DFT results

orthorhombic Au4K5O8F (Pmmm, No. 47) by r²SCAN -> V/N 15.7 Å³/atom
orthorhombic RuGd3 (Pnma, No. 62) by r²SCAN (remark: the magnetic order is undecided) -> max. atomic moment 7.19 μ_B, net magnetization 2.41 T, spin polarization ratio at the Fermi energy (absolute value) 2 %, energy of the lowest non-ferromagnetic order relative to the ferromagnetic state 3 meV per magnetic atom
tetragonal Cd2SrSi2 (I4/mmm, No. 139), compare: mixture by LDA against the same mixture -> formation energy with respect to competing phases (LDA) 24 meV per atom
cubic HgCuSc2 (Fm-3m, No. 225) by r²SCAN -> shear modulus μ 36 GPa, Young's modulus (Y) 96 GPa
trigonal RuNiNaF6 (P312, No. 149) by r²SCAN+rVV10 -> volumetric mass density 4.77 g/cm3, E_coh 4.24 eV per atom
cubic CrLu3O6 (Ia-3, No. 206) by r²SCAN+U -> calculated bandgap 2.61 eV
CoB2O4 (Pc) by r²SCAN -> V/N 8.4 Å³/atom
BaMo(PO4)2 (C2/m) by r²SCAN -> max. atomic moment 1.06 μ_B, net magnetization 0.00 T, energy of the lowest non-ferromagnetic order relative to the ferromagnetic state -5 meV per magnetic atom [expt.: ordered moment = 1.42 μB (for Mo, with a calculated covalent form factor, at 1.5 K, by neutron diffraction, on a powder)]
monoclinic Cr3Cs4Br2Cl10 (Cm, No. 8) by r²SCAN -> V/N 29.0 Å³/atom
rhombohedral Al2NiGeO6 (R3, No. 146) by r²SCAN -> volumetric mass density 5.19 g/cm3, energy relative to competing phases 32 meV per atom, E_coh 5.70 eV per atom
orthorhombic CuTlO2 (Cmcm, No. 63) by r²SCAN -> calculated bandgap 0.52 eV
tetragonal IrSr2H5 (I4mm, No. 107) by r²SCAN -> V/N 13.9 Å³/atom
monoclinic Mn3KO6 (P2/m, No. 10) by r²SCAN -> volumetric mass density 3.85 g/cm3, energy relative to competing phases 56 meV per atom, E_coh 4.79 eV per atom
hexagonal FeMn4Sb4 (P-6m2, No. 187) by r²SCAN -> E_f -0.12 eV per atom
WCoSi (Ama2) by r²SCAN -> shear modulus μ 186 GPa, Young's modulus (Y) 464 GPa
orthorhombic KRb5S3 (Pnma, No. 62) by r²SCAN+rVV10 -> E_f -1.24 eV per atom